Relaxed structures from a DFT study of Mn on Ge's site in GeSe2 (I-42d)

They can include metastable forms and reference structures, such as a clean host or a free molecule. Learned potentials proposed many of the starting structures, and made any amorphous part.

A periodic cell (Ge15MnSe32, charge +3), relaxed in r2SCAN+rVV10:
48
Lattice="-11.5864 0 0 0 -11.5864 0 -5.7932 -5.7932 9.6418" pbc="T T T"
Mn -11.563 -11.582 0.009
Se -10.246 -10.247 1.139
Se -10.123 -4.267 1.137
Se -1.319 -1.31 1.141
Se -4.348 -10.153 1.178
Se -7.261 -7.272 1.202
Se -1.442 -7.293 1.161
Se -4.389 -4.371 1.219
Se -7.266 -1.444 1.172
Ge -5.803 -8.702 2.39
Ge -11.543 -2.915 2.446
Ge -5.821 -2.887 2.388
Ge -11.62 -8.673 2.47
Se -4.33 -13.01 3.545
Se -13.07 -4.35 3.536
Se -7.259 -10.139 3.606
Se -4.317 -7.265 3.564
Se -10.165 -7.227 3.641
Se -7.289 -4.319 3.59
Se -10.168 -13.014 3.68
Se -13.007 -10.172 3.661
Ge -8.658 -8.673 4.828
Ge -2.902 -8.705 4.808
Ge -2.914 -2.879 4.763
Ge -8.692 -14.467 4.855
Se -4.362 -4.36 5.936
Se -13.063 -13.083 6.041
Se -10.104 -10.112 6.048
Se -13.027 -7.265 6.042
Se -7.197 -7.192 5.983
Se -7.248 -13.08 6.105
Se -4.351 -10.095 6.066
Se -10.138 -4.36 6.06
Ge -14.449 -5.736 7.137
Ge -14.496 -11.597 7.231
Ge -8.681 -5.822 7.216
Ge -8.687 -11.576 7.276
Se -15.947 -13.047 8.438
Se -13.035 -10.154 8.413
Se -7.215 -10.109 8.444
Se -7.096 -16.037 8.529
Se -13.079 -15.934 8.469
Se -10.13 -13.033 8.451
Se -10.031 -7.263 8.511
Se -16.038 -7.089 8.495
Ge -11.618 -11.605 9.636
Ge -5.785 -11.577 9.627
Ge -11.59 -5.816 9.634

A periodic cell (Ge15MnSe32, charge +3, net moment 2 μB), relaxed in r2SCAN+rVV10 with forces of up to 0.11 eV/Å left:
48
Lattice="-11.5864 0 0 0 -11.5864 0 -5.7932 -5.7932 9.6418" pbc="T T T"
Ge -11.591 -5.765 0.018
Ge -5.766 -5.813 0.046
Se -10.175 -10.146 1.12
Se -1.452 -7.298 1.149
Se -7.274 -1.534 1.119
Se -4.375 -10.187 1.21
Se -7.261 -7.225 1.23
Se -10.113 -4.312 1.187
Se -4.316 -4.346 1.223
Se -1.401 -1.402 1.155
Ge -11.603 -8.692 2.429
Ge -5.817 -8.699 2.4
Ge -11.557 -2.866 2.414
Ge -5.792 -2.913 2.405
Se -10.067 -12.99 3.576
Se -4.348 -13.004 3.57
Se -7.279 -10.139 3.613
Se -10.178 -7.251 3.643
Se -4.324 -7.271 3.583
Se -13.022 -4.303 3.604
Se -7.245 -4.324 3.642
Se -12.999 -10.17 3.651
Ge -2.921 -14.453 4.803
Ge -14.471 -8.707 4.822
Ge -8.725 -8.698 4.844
Ge -8.668 -14.455 4.854
Se -13.045 -13.026 6.014
Se -10.16 -10.21 6.018
Se -13.009 -7.237 5.996
Se -7.246 -7.248 6.02
Se -4.37 -4.369 5.956
Se -10.155 -4.311 6.027
Se -7.205 -13.064 6.105
Se -4.353 -10.098 6.071
Ge -14.476 -11.56 7.242
Ge -14.483 -5.792 7.162
Ge -8.716 -5.789 7.202
Ge -8.685 -11.604 7.281
Se -13.097 -15.936 8.435
Se -12.934 -10.133 8.392
Se -7.238 -15.962 8.493
Se -10.134 -13.058 8.468
Se -15.914 -12.995 8.467
Se -7.251 -10.118 8.461
Se -15.951 -7.198 8.456
Se -10.103 -7.233 8.461
Ge -11.625 -5.798 9.623
Mn -5.782 -5.784 9.616

A periodic cell (Ge15MnSe32, charge +1, net moment 2 μB), relaxed in r2SCAN+rVV10:
48
Lattice="-11.5864 0 0 0 -11.5864 0 -5.7932 -5.7932 9.6418" pbc="T T T"
Ge -5.8 -11.579 0.001
Ge -11.585 -5.79 0.001
Ge -5.797 -5.791 0.004
Se -10.205 -10.172 1.147
Se -1.4 -1.424 1.15
Se -4.334 -10.156 1.201
Se -1.447 -7.272 1.172
Se -7.233 -7.246 1.209
Se -10.134 -4.323 1.18
Se -4.356 -4.343 1.209
Se -7.256 -1.434 1.188
Ge -11.609 -8.688 2.422
Ge -5.783 -8.696 2.397
Ge -11.569 -2.901 2.411
Ge -5.803 -2.881 2.389
Se -10.131 -13.041 3.619
Se -4.319 -13.021 3.564
Se -13.026 -10.137 3.641
Se -7.247 -10.128 3.602
Se -10.155 -7.255 3.614
Se -4.342 -7.257 3.613
Se -13.038 -4.336 3.597
Se -7.229 -4.319 3.623
Ge -8.68 -14.475 4.834
Ge -14.486 -8.689 4.834
Ge -8.693 -8.695 4.818
Ge -2.904 -2.886 4.797
Se -13.044 -13.045 6.019
Se -10.129 -10.15 6.019
Se -13.031 -7.234 6.027
Se -7.245 -7.233 6.004
Se -10.135 -4.338 6.032
Se -4.344 -4.345 5.998
Se -7.234 -13.066 6.076
Se -4.344 -10.127 6.05
Ge -14.486 -11.602 7.234
Ge -8.683 -11.578 7.242
Ge -14.475 -5.771 7.207
Ge -8.696 -5.801 7.213
Se -15.946 -13.037 8.441
Se -10.131 -13.017 8.442
Se -13.036 -10.159 8.427
Se -7.224 -10.132 8.439
Se -7.227 -15.985 8.511
Se -13.057 -15.929 8.451
Se -15.951 -7.184 8.47
Se -10.108 -7.224 8.466
Mn -5.792 -5.803 9.632

A periodic cell (Ge15MnSe32, charge -1, net moment 4 μB), relaxed in r2SCAN+rVV10:
48
Lattice="-11.5864 0 0 0 -11.5864 0 -5.7932 -5.7932 9.6418" pbc="T T T"
Ge -5.779 -11.582 0.01
Ge -5.796 -5.793 0.009
Se -10.115 -10.004 1.029
Se -1.498 -1.549 1.062
Se -4.355 -10.143 1.247
Se -7.238 -7.253 1.203
Se -1.444 -7.205 1.223
Se -10.175 -4.376 1.215
Se -4.354 -4.344 1.207
Se -7.206 -1.437 1.239
Ge -11.541 -8.702 2.329
Ge -11.671 -2.895 2.335
Ge -5.802 -8.691 2.432
Ge -5.774 -2.892 2.435
Se -10.167 -13.047 3.518
Se -13.011 -10.133 3.55
Se -10.178 -7.25 3.642
Se -4.335 -7.249 3.611
Se -7.231 -4.337 3.618
Se -4.309 -13.068 3.652
Se -7.267 -10.1 3.655
Se -13.02 -4.357 3.652
Ge -14.426 -8.681 4.782
Ge -8.74 -2.894 4.764
Ge -8.703 -8.646 4.857
Ge -14.473 -2.944 4.864
Se -7.292 -13.058 5.991
Se -13.036 -13.038 6.039
Se -10.141 -10.135 6.034
Se -4.298 -10.106 5.997
Se -13.014 -7.215 5.984
Se -10.147 -4.362 5.967
Se -7.271 -7.207 6.083
Se -4.325 -4.371 6.101
Ge -14.479 -11.573 7.22
Ge -8.697 -11.595 7.215
Ge -14.47 -5.853 7.298
Ge -8.695 -5.716 7.291
Se -12.988 -15.945 8.416
Se -15.933 -13.022 8.398
Se -7.229 -10.159 8.389
Se -10.17 -7.223 8.403
Se -10.128 -13.024 8.454
Se -13.037 -10.143 8.453
Se -7.352 -15.893 8.568
Se -15.774 -7.284 8.599
Ge -5.799 -11.596 9.619
Mn -5.788 -5.811 9.618

A periodic cell (Ge15MnSe32, charge -3, net moment 4 μB), relaxed in r2SCAN+rVV10 with forces of up to 0.11 eV/Å left:
48
Lattice="-11.5864 0 0 0 -11.5864 0 -5.7932 -5.7932 9.6418" pbc="T T T"
Ge -5.749 -11.565 0.024
Mn -0.013 -11.579 0.01
Se -7.165 -7.177 1.118
Se -10.229 -4.428 1.113
Se -1.571 -1.58 1.126
Se -4.303 -10.105 1.22
Se -10.094 -10.053 1.267
Se -4.242 -4.349 1.329
Se -7.155 -1.406 1.296
Se -1.491 -7.214 1.359
Ge -11.725 -2.943 2.28
Ge -11.52 -8.688 2.414
Ge -5.757 -8.623 2.383
Ge -5.715 -2.886 2.466
Se -10.187 -13.096 3.413
Se -13.004 -10.116 3.627
Se -7.209 -10.037 3.598
Se -4.307 -7.243 3.644
Se -7.249 -4.317 3.587
Se -10.16 -7.181 3.684
Se -12.997 -4.387 3.68
Se -4.34 -13.073 3.778
Ge -8.774 -2.879 4.72
Ge -8.66 -8.601 4.816
Ge -14.403 -14.512 4.921
Ge -14.467 -8.73 4.866
Se -7.311 -12.988 5.856
Se -10.161 -4.336 5.946
Se -4.293 -10.186 6.028
Se -10.105 -10.106 5.95
Se -12.999 -7.227 5.964
Se -13.063 -13.029 6.133
Se -7.263 -7.208 6.113
Se -4.271 -4.379 6.11
Ge -8.702 -11.583 7.162
Ge -14.46 -5.902 7.309
Ge -8.661 -5.636 7.275
Ge -14.506 -11.588 7.51
Se -16.288 -13.21 8.298
Se -12.999 -15.963 8.447
Se -7.262 -15.789 8.391
Se -7.293 -10.169 8.411
Se -12.733 -9.934 8.399
Se -10.138 -7.173 8.389
Se -10.085 -13.001 8.457
Se -15.779 -7.311 8.523
Ge -5.898 -11.703 9.601
Ge -11.488 -11.455 9.621

A periodic cell (Ge15MnSe32, charge -2, net moment 5 μB), relaxed in r2SCAN+rVV10:
48
Lattice="-11.5864 0 0 0 -11.5864 0 -5.7932 -5.7932 9.6418" pbc="T T T"
Ge -5.798 -5.794 0.003
Ge -0.005 -5.802 0.001
Se -4.35 -10.148 1.239
Se -10.054 -10.017 1.173
Se -7.237 -7.263 1.189
Se -10.209 -4.348 1.237
Se -4.355 -4.334 1.193
Se -1.558 -1.528 1.174
Se -7.211 -1.439 1.221
Se -1.408 -7.224 1.253
Ge -11.471 -8.696 2.376
Ge -5.795 -8.694 2.424
Ge -11.736 -2.876 2.361
Ge -5.79 -2.897 2.428
Se -10.169 -13.051 3.504
Se -13.005 -10.123 3.54
Se -4.329 -7.258 3.607
Se -7.255 -4.334 3.607
Se -4.364 -13.082 3.69
Se -7.236 -10.101 3.671
Se -10.155 -7.209 3.705
Se -13.027 -4.376 3.697
Ge -14.419 -8.699 4.779
Ge -8.757 -2.881 4.763
Ge -8.68 -8.634 4.863
Ge -14.495 -2.958 4.874
Se -12.989 -7.218 5.922
Se -10.176 -4.354 5.931
Se -13.045 -13.046 6.036
Se -7.296 -13.02 5.955
Se -10.133 -10.122 6.035
Se -4.304 -10.146 5.965
Se -7.258 -7.217 6.104
Se -4.323 -4.378 6.125
Ge -14.488 -11.584 7.215
Ge -8.698 -11.591 7.213
Ge -14.473 -5.915 7.268
Ge -8.675 -5.659 7.253
Se -13.003 -15.982 8.396
Se -7.325 -15.836 8.434
Se -15.937 -13.024 8.411
Se -7.233 -10.165 8.404
Se -10.141 -7.189 8.379
Se -10.119 -13.026 8.462
Se -13.052 -10.149 8.453
Se -15.787 -7.334 8.478
Ge -11.565 -5.792 9.634
Mn -5.785 -5.801 9.629

A periodic cell (Ge15MnSe32, net moment 3 μB), relaxed in r2SCAN+rVV10 with forces of up to 0.11 eV/Å left:
48
Lattice="-11.5864 0 0 0 -11.5864 0 -5.7932 -5.7932 9.6418" pbc="T T T"
Ge -5.794 -11.577 0.019
Ge -5.795 -5.792 0.004
Se -10.199 -10.211 1.118
Se -1.411 -1.395 1.112
Se -4.351 -10.147 1.24
Se -1.441 -7.251 1.194
Se -7.223 -7.249 1.216
Se -10.153 -4.343 1.196
Se -4.358 -4.35 1.22
Se -7.222 -1.442 1.233
Ge -11.582 -8.728 2.362
Ge -5.799 -8.703 2.436
Ge -11.603 -2.866 2.356
Ge -5.779 -2.885 2.433
Se -10.128 -13.027 3.565
Se -4.324 -13.024 3.622
Se -13.028 -10.136 3.609
Se -7.251 -10.138 3.646
Se -10.148 -7.281 3.584
Se -4.347 -7.257 3.628
Se -13.035 -4.319 3.581
Se -7.225 -4.328 3.632
Ge -14.451 -8.678 4.822
Ge -8.696 -8.684 4.831
Ge -14.476 -2.898 4.817
Ge -8.727 -2.903 4.798
Se -10.189 -4.372 5.941
Se -7.284 -13.08 6.049
Se -13.043 -13.043 6.041
Se -10.132 -10.141 6.037
Se -4.311 -10.116 6.041
Se -12.987 -7.206 5.967
Se -7.283 -7.204 6.038
Se -4.293 -4.364 6.051
Ge -14.479 -11.59 7.247
Ge -8.696 -11.588 7.246
Ge -14.44 -5.826 7.249
Ge -8.736 -5.739 7.227
Se -13.012 -15.93 8.434
Se -15.943 -13.038 8.429
Se -7.223 -10.145 8.423
Se -7.403 -15.891 8.534
Se -10.128 -13.032 8.461
Se -13.039 -10.142 8.452
Se -10.137 -7.213 8.45
Se -15.761 -7.246 8.579
Mn -5.816 -5.791 9.47
Ge -5.793 -11.591 9.638

A periodic cell (Ge15MnSe32, charge +2, net moment 1 μB), relaxed in r2SCAN+rVV10 with forces of up to 0.11 eV/Å left:
48
Lattice="-11.5864 0 0 0 -11.5864 0 -5.7932 -5.7932 9.6418" pbc="T T T"
Ge -11.584 -5.789 0.019
Ge -5.797 -5.797 0.01
Se -1.408 -1.442 1.14
Se -10.186 -10.173 1.162
Se -4.341 -10.151 1.19
Se -1.446 -7.302 1.176
Se -7.25 -7.242 1.207
Se -10.132 -4.322 1.203
Se -4.345 -4.342 1.196
Se -7.272 -1.43 1.165
Ge -5.787 -8.68 2.387
Ge -11.58 -2.902 2.433
Ge -5.813 -2.887 2.358
Ge -11.59 -8.696 2.45
Se -10.148 -13.012 3.625
Se -4.34 -13.024 3.552
Se -7.23 -10.125 3.608
Se -10.152 -7.251 3.64
Se -4.309 -7.266 3.596
Se -13.061 -4.343 3.598
Se -7.244 -4.299 3.617
Se -12.991 -10.166 3.675
Ge -8.683 -14.448 4.835
Ge -14.481 -8.714 4.838
Ge -8.672 -8.689 4.828
Ge -2.933 -2.89 4.798
Se -13.062 -13.061 6.02
Se -10.116 -10.138 6.03
Se -4.36 -10.139 6.043
Se -13.021 -7.248 6.02
Se -7.22 -7.21 6.005
Se -4.381 -4.372 5.977
Se -10.145 -4.323 6.017
Se -7.216 -13.062 6.086
Ge -14.492 -11.598 7.237
Ge -14.48 -5.783 7.177
Ge -8.702 -5.785 7.199
Ge -8.674 -11.577 7.256
Se -13.073 -15.929 8.425
Se -15.947 -13.031 8.45
Se -10.123 -13.022 8.449
Se -13.022 -10.163 8.415
Se -7.223 -15.97 8.507
Se -7.22 -10.126 8.459
Se -15.933 -7.19 8.479
Se -10.104 -7.216 8.454
Ge -11.599 -17.364 9.628
Mn -17.374 -5.8 9.639

A periodic cell (Ge15MnSe32, charge -4, net moment 5 μB), relaxed in r2SCAN+rVV10:
48
Lattice="-11.5864 0 0 0 -11.5864 0 -5.7932 -5.7932 9.6418" pbc="T T T"
Ge -5.799 -0.078 0.01
Ge -11.558 -5.773 0.086
Ge -5.702 -5.787 0.169
Mn -11.613 -11.731 0.476
Se -1.898 -1.834 0.818
Se -10.049 -9.758 0.983
Se -4.094 -4.143 1.048
Se -7.314 -7.441 1.107
Se -4.357 -10.219 1.235
Se -1.419 -7.179 1.328
Se -7.157 -1.521 1.321
Se -10.289 -4.266 1.366
Ge -11.962 -2.743 2.29
Ge -5.88 -8.784 2.382
Ge -11.462 -8.652 2.408
Ge -5.595 -2.959 2.438
Se -10.703 -12.444 2.759
Se -4.417 -7.296 3.538
Se -12.962 -10.131 3.584
Se -6.914 -4.438 3.646
Se -7.242 -10.2 3.715
Se -4.306 -13.044 3.769
Se -10.168 -7.26 3.845
Se -12.946 -4.26 3.87
Ge -8.684 -2.801 4.433
Ge -2.871 -8.671 4.722
Ge -8.67 -8.736 4.928
Ge -14.491 -14.486 5.003
Se -13.088 -7.154 5.891
Se -9.948 -4.372 5.891
Se -7.139 -13.217 6.038
Se -4.28 -10.136 5.953
Se -10.047 -10.304 6.072
Se -13.025 -13.016 6.173
Se -7.239 -7.332 6.171
Se -4.351 -4.314 6.233
Ge -8.559 -11.811 7.205
Ge -14.422 -11.456 7.301
Ge -14.556 -5.928 7.337
Ge -8.648 -5.702 7.287
Se -10.25 -7.231 8.286
Se -7.193 -10.257 8.377
Se -13.045 -16.034 8.453
Se -10.104 -13.062 8.489
Se -15.81 -12.932 8.525
Se -12.961 -10.094 8.531
Se -7.221 -16.049 8.595
Se -15.861 -7.328 8.553

A periodic cell (Ge15MnSe32, charge -3, net moment 4 μB), relaxed in r2SCAN+rVV10:
48
Lattice="-11.5864 0 0 0 -11.5864 0 -5.7932 -5.7932 9.6418" pbc="T T T"
Ge -5.796 -0.07 0.033
Ge -11.561 -5.797 0.071
Mn -11.609 -11.712 0.517
Se -1.792 -1.773 0.769
Se -10.139 -9.776 0.973
Se -4.317 -10.204 1.223
Se -7.176 -7.267 1.151
Se -4.261 -4.358 1.163
Se -1.446 -7.168 1.322
Se -10.262 -4.306 1.338
Se -7.194 -1.512 1.311
Ge -11.912 -2.778 2.251
Ge -5.777 -8.736 2.385
Ge -11.51 -8.633 2.429
Ge -5.727 -2.994 2.466
Se -10.653 -12.465 2.712
Se -12.959 -10.119 3.634
Se -7.249 -10.134 3.605
Se -4.363 -7.275 3.6
Se -4.292 -13.1 3.663
Se -7.072 -4.397 3.726
Se -10.147 -7.225 3.784
Se -12.934 -4.277 3.82
Ge -8.773 -2.755 4.575
Ge -14.434 -8.662 4.797
Ge -8.657 -8.7 4.883
Ge -14.497 -14.518 4.952
Se -10.02 -10.308 5.995
Se -4.296 -10.129 5.981
Se -13.045 -7.156 5.956
Se -9.986 -4.41 5.99
Se -7.125 -13.211 6.089
Se -13.044 -13.024 6.119
Se -7.225 -7.351 6.173
Se -4.345 -4.337 6.198
Ge -8.52 -11.742 7.185
Ge -14.459 -11.508 7.274
Ge -8.644 -5.758 7.32
Ge -14.535 -5.898 7.359
Se -10.089 -13.065 8.421
Se -7.198 -10.22 8.421
Se -10.24 -7.266 8.358
Se -13.033 -16.003 8.492
Se -15.808 -12.981 8.536
Se -12.976 -10.102 8.483
Se -7.177 -16.093 8.599
Se -15.868 -7.285 8.564
Ge -11.504 -11.594 9.62

A periodic cell (Ge15MnSe32, charge -4, net moment 5 μB), relaxed in r2SCAN+rVV10:
48
Lattice="-11.5864 0 0 0 -11.5864 0 -5.7932 -5.7932 9.6418" pbc="T T T"
Ge -5.75 -0.03 0.007
Se -10.239 -4.472 1.021
Se -4.285 -10.117 1.145
Se -7.132 -7.137 1.063
Se -1.565 -1.596 1.08
Se -10.14 -10.075 1.322
Se -1.539 -7.192 1.448
Se -7.136 -1.396 1.361
Se -4.207 -4.389 1.46
Ge -11.72 -2.978 2.224
Ge -5.733 -8.614 2.316
Ge -11.554 -8.688 2.453
Ge -5.684 -2.88 2.516
Se -10.194 -13.121 3.357
Se -7.195 -10.027 3.514
Se -7.245 -4.31 3.61
Se -13.012 -10.125 3.683
Se -4.305 -7.288 3.661
Se -10.164 -7.178 3.696
Se -12.993 -4.351 3.681
Se -4.328 -13.048 3.823
Ge -8.808 -2.889 4.716
Ge -8.618 -8.596 4.774
Ge -14.519 -8.791 4.936
Ge -14.349 -14.443 4.979
Se -7.341 -12.964 5.794
Se -10.09 -10.096 5.872
Se -13.013 -7.236 5.928
Se -10.184 -4.338 5.958
Se -4.287 -10.259 6.117
Se -7.256 -7.193 6.09
Se -4.235 -4.385 6.063
Se -13.077 -13.008 6.275
Ge -8.703 -11.556 7.127
Ge -14.452 -5.905 7.291
Ge -8.672 -5.64 7.305
Ge -14.522 -11.582 7.811
Se -16.489 -13.333 8.225
Se -7.207 -15.737 8.279
Se -12.518 -9.775 8.316
Se -10.2 -7.245 8.329
Se -12.988 -15.983 8.447
Se -7.308 -10.189 8.428
Se -10.069 -12.936 8.464
Se -15.781 -7.292 8.514
Mn -5.834 -17.337 9.614
Ge -5.945 -11.799 9.578
Ge -11.454 -11.338 9.606

A periodic cell (Ge31MnSe64, charge -4, net moment 5 μB), relaxed in r2SCAN+rVV10:
96
Lattice="0 -11.5864 -9.6418 -11.5864 0 -9.6418 11.5864 0 -9.6418" pbc="T T T"
Se -1.362 -10.199 -25.384
Ge -2.834 -8.762 -24.202
Ge 2.871 -8.714 -24.059
Se -4.302 -10.139 -22.913
Se -1.453 -7.307 -22.944
Se 1.473 -10.192 -22.848
Ge -2.898 -5.889 -21.71
Ge 2.916 -5.816 -21.67
Se -7.226 -10.246 -20.55
Se -1.431 -4.445 -20.56
Se -4.358 -7.265 -20.467
Se 1.452 -7.247 -20.481
Se -1.457 -10.164 -20.435
Se 4.265 -10.152 -20.42
Ge 5.796 -11.572 -19.314
Ge 0.017 -5.795 -19.255
Ge -5.801 -5.82 -19.184
Mn -0.046 -0.132 -18.885
Se -1.947 -1.841 -18.508
Se -10.027 -9.782 -18.292
Se -4.24 -4.223 -18.215
Se 1.444 -10.157 -18.075
Se 7.252 -10.15 -18.09
Se -7.333 -7.387 -18.139
Se -1.432 -7.289 -18.1
Se 4.375 -7.264 -18.09
Se -4.414 -10.201 -18.029
Se 1.271 -4.293 -17.975
Ge -0.396 -2.738 -17.074
Ge -11.462 -8.687 -16.9
Ge -5.871 -8.725 -16.865
Ge 0.009 -8.705 -16.868
Ge 5.795 -8.725 -16.88
Ge -5.685 -2.895 -16.904
Ge 5.821 -2.985 -16.816
Se 0.874 -0.875 -16.565
Se -7.179 -4.353 -15.751
Se -1.471 -10.115 -15.679
Se 4.323 -10.138 -15.676
Se -4.367 -7.253 -15.749
Se 1.469 -7.28 -15.667
Se 7.233 -7.293 -15.666
Se -7.23 -10.159 -15.566
Se -10.204 -7.233 -15.477
Se 4.526 -4.379 -15.504
Se -1.374 -4.297 -15.506
Se -4.37 -1.47 -15.545
Ge 2.704 -2.769 -14.828
Ge -2.94 -8.675 -14.484
Ge -8.602 -2.932 -14.481
Ge 2.884 -8.729 -14.406
Ge -2.906 -2.933 -14.397
Ge 8.719 -2.878 -14.407
Se -4.332 -10.175 -13.338
Se -1.475 -7.233 -13.304
Se -10.062 -4.385 -13.301
Se 1.507 -4.394 -13.339
Se 7.28 -4.393 -13.263
Se 4.293 -1.559 -13.263
Se -7.225 -1.407 -13.34
Se 1.456 -10.176 -13.208
Se -7.243 -7.292 -13.204
Se 4.328 -7.3 -13.2
Se -1.471 -1.473 -13.184
Se -4.347 -4.343 -13.142
Ge 2.876 -5.753 -12.07
Ge 2.969 -0.078 -12.086
Ge -2.833 -11.462 -11.979
Ge -2.881 -5.826 -12.024
Ge -8.768 -0.154 -11.991
Ge -2.905 -0.001 -12.021
Se 7.117 -1.357 -11.043
Se 1.45 -1.467 -10.863
Se -4.313 -7.284 -10.823
Se 1.52 -7.252 -10.795
Se -7.266 -4.372 -10.784
Se -1.412 -4.401 -10.836
Se 4.391 -4.39 -10.85
Se -10.121 -1.527 -10.802
Se -4.32 -1.453 -10.789
Se -1.445 -10.151 -10.733
Ge 0.03 -5.85 -9.618
Ge -5.762 -5.817 -9.642
Ge -5.849 -0.061 -9.606
Ge 0.028 -0.036 -9.646
Se -4.317 -4.346 -8.493
Se 1.464 -4.349 -8.452
Se -7.242 -1.523 -8.363
Se -1.412 -1.454 -8.401
Se 4.412 -1.449 -8.414
Se -1.41 -7.164 -8.295
Ge 0.025 -2.933 -7.221
Se -1.43 -4.336 -5.989
Se -4.286 -1.49 -6.049
Se 1.495 -1.511 -6.031
Se -1.458 -1.455 -3.521

A periodic cell (Ge31MnSe64, charge -4, net moment 5 μB), relaxed in r2SCAN+rVV10:
96
Lattice="0 -11.5864 -9.6418 -11.5864 0 -9.6418 11.5864 0 -9.6418" pbc="T T T"
Ge 0.039 -8.721 -26.463
Se -1.445 -10.133 -25.206
Ge -2.889 -8.692 -24.043
Se 1.509 -10.086 -22.857
Se -1.442 -7.209 -22.889
Se -4.345 -10.075 -22.768
Ge 2.963 -11.556 -21.699
Ge -2.916 -11.577 -21.621
Se -7.292 -10.186 -20.548
Se 1.432 -7.169 -20.48
Se -1.389 -4.259 -20.509
Se 4.381 -10.152 -20.425
Se -1.443 -10.14 -20.435
Se -4.261 -7.077 -20.427
Ge -5.885 -11.574 -19.275
Ge 0.059 -11.565 -19.278
Mn 11.505 -11.545 -19.272
Ge 5.773 -5.819 -19.267
Ge 0.011 -5.706 -19.254
Se -7.283 -7.07 -18.343
Se -4.47 -10.066 -18.116
Se 7.286 -10.119 -18.085
Se -1.417 -7.214 -18.104
Se 1.454 -10.097 -18.042
Se 4.362 -7.257 -18.023
Se 1.392 -4.316 -17.961
Se -1.568 -1.535 -18.036
Se -10.136 -10.115 -17.931
Se -4.226 -4.327 -17.897
Ge -5.917 -8.512 -17.034
Ge 5.802 -8.738 -16.835
Ge 0.013 -8.631 -16.838
Ge -5.708 -2.864 -16.81
Ge 5.754 -2.907 -16.831
Ge -0.122 -2.824 -16.829
Se -4.394 -7.172 -15.813
Se -1.514 -10.076 -15.748
Se -7.241 -9.981 -15.725
Se -7.209 -4.345 -15.715
Se 1.461 -1.474 -15.664
Se 4.298 -10.107 -15.649
Se 7.196 -7.281 -15.587
Se 1.435 -7.231 -15.576
Se 4.36 -4.327 -15.558
Se -10.226 -7.186 -15.532
Se -1.368 -4.345 -15.468
Se -4.342 -1.444 -15.499
Ge -3.054 -8.684 -14.565
Ge -8.699 -8.606 -14.465
Ge -8.632 -2.908 -14.497
Ge -2.889 -2.929 -14.365
Ge 2.804 -2.944 -14.36
Ge 2.927 -8.64 -14.327
Se -4.429 -10.208 -13.423
Se -1.602 -7.238 -13.394
Se 7.363 -4.278 -13.356
Se 4.329 -1.385 -13.354
Se 1.458 -10.212 -13.318
Se -10.095 -4.335 -13.296
Se -7.232 -1.407 -13.35
Se -7.231 -7.225 -13.207
Se -4.4 -4.327 -13.191
Se 4.257 -7.196 -13.098
Se 1.52 -4.375 -13.07
Se -1.474 -1.471 -13.129
Ge -2.973 -5.843 -12.058
Ge 8.75 -5.707 -12.06
Ge -2.893 -11.438 -12.023
Ge -8.684 -5.76 -12.044
Ge -8.767 -0.114 -12.037
Ge 2.882 -5.805 -11.481
Se 0.903 -7.568 -11.093
Se -1.489 -9.967 -10.957
Se 4.842 -3.97 -11.043
Se 7.188 -1.447 -10.98
Se -4.4 -7.288 -10.832
Se -1.562 -4.474 -10.774
Se -7.278 -4.341 -10.774
Se -10.09 -1.507 -10.812
Se -4.358 -1.421 -10.759
Se 1.511 -1.406 -10.848
Ge -0.115 -6.064 -9.702
Ge 5.877 -5.503 -9.702
Ge 5.87 -0.031 -9.638
Se 1.467 -4.494 -8.702
Se -1.343 -1.496 -8.485
Se -4.395 -4.351 -8.422
Se -7.282 -1.455 -8.388
Se 4.438 -1.369 -8.31
Se -1.51 -7.203 -8.165
Ge 0.117 -3.04 -7.394
Se 1.491 -1.558 -6.151
Se -1.41 -4.33 -6.118
Se -4.307 -1.455 -6.099
Ge -2.77 -2.815 -4.884
Se -1.438 -1.343 -3.627
